First-principles data

HISS predicts that tetragonal Zn2Ni3CoSc6 in I4mm (remark: doubtful: the cells may be in different spin or electronic states, so their differences needn't come from the stated change) has an average volume per atom of 16.5 Å^3/atom.
Measurements on HBr (Cmc21) at ambient pressure find a volume of 23.36 Å³/atom (diffraction). rVV10 predicts that HBr phase III in Cmc21 (at 1 GPa) has an average volume per atom of 19.6 Å^3/atom.
HSE predicts that cubic AlTl2AgF6 in Fm-3m has an average volume per atom of 15.9 Å^3/atom.
r²SCAN predicts that orthorhombic GaIn4P3Sb2 in Imm2 has an average volume per atom of 28.1 Å^3/atom.
r2SCAN+D3(BJ) gives monoclinic ZrS3 in P21/m (uniaxially strained by +1% along [100]) an average volume per atom of 21.0 Å^3/atom.
PET-OMat-S (machine-learned potential) predicts that tetragonal Pt2ZrSr in P4/mmm has an average volume per atom of 22.2 Å^3/atom.
r²SCAN gives Hf2WAg in P4/mmm an average volume per atom of 19.1 Å^3/atom.
HSE gives ScAlN2 in I41/amd an average volume per atom of 9.9 Å^3/atom.